First-principles data

* NiFeO(PO₄) (C2/c, #15): r2SCAN+U calculated Eg^dir 2.10 eV
* LiIr₂Ga₄ (P4/mmm, #123): r2SCAN meta-GGA heat of formation -0.50 eV/atom
* half-Heusler TiRuSb: r2SCAN meta-GGA heat of formation -0.54 eV/atom
* Na2Se (Pnma): r2SCAN meta-GGA V/N 23.8 Å^3/atom; vs expt.: Na2Se (Fm-3m): volume 26.31 Å³/atom (diffraction)
* half-Heusler HfIrSb (F4̄3m, #216): DFT (PBE) calculated band gap 0.78 eV
* Mg₂MnH₇ (Pmn2₁, #31): r2SCAN meta-GGA magnetic moment 0.00 μB/atom
* Na₃Fe₇O₁₂ (C2/m, #12): r2SCAN+U V/N 10.9 Å^3/atom
* LuAgF4 (P-6): HSE06 hybrid DFT heat of formation -3.17 eV/atom
* MnRhAs (P6̄2m, #189): r2SCAN meta-GGA magnetic moment 0.00 μB/atom
* La₂CuRuO₆ (P1̄, #2): r2SCAN meta-GGA ρ 7.16 g/cm³, formation energy with respect to competing phases 37 meV/atom, cohesive energy (E_coh) 5.89 eV/atom
* RbKFeCl₅ (Pmmm, #47): r2SCAN+U ρ 2.48 g/cm³, formation energy with respect to competing phases 18 meV/atom
* RbTl₃Te₄ (I422, #97): r2SCAN+rVV10 heat of formation -0.47 eV/atom
* ilmenite-type MnSnO3 (R-3): r2SCAN+U V/N 12.1 Å^3/atom; vs expt.: volume 12.02 Å³/atom (diffraction)
* EuMoN3 (Pm-3m): DFT (PBE) magnetic moment 1.22 μB/atom
* Sr₃BiO₃I₃ (P2₁/m, #11): HSE06 hybrid DFT calculated Eg^dir 4.97 eV
* CdSeO₃ (P2₁3, #198): HSE06 hybrid DFT calculated band gap 4.42 eV